Calculated properties

Formula	Space group	System	Theory	Volume [Å^3/atom]	experiment
ordered Sn0.2Si0.8C	R3m	-	PET-OMat-S (machine-learned potential)	11.6	-
PbHg4S3Se2	I4mm	-	r2SCAN meta-GGA	23.5	-
Cs3H2F	I4/mmm	-	DFT (PBEsol)	28.7	-
cubic monocalcium silicate perovskite	Pm-3m	-	AM05	9.2	CaSiO3 (P-1): volume 13.36 Å³/atom (diffraction)
Cs2Hg2Br2I3Cl	Pm	+0.8% uniaxial strain along [001]	r2SCAN meta-GGA	45.6	-
C22H12S2	P2_1	-	rVV10	10.2	volume 10.66 Å³/atom (293 K, diffraction)
Os2Sb2TeS	P-1	-	r2SCAN meta-GGA	20.7	-
Au-Co-Ga compound Au4CoGa	Cmmm	-	r2SCAN meta-GGA	16.2	-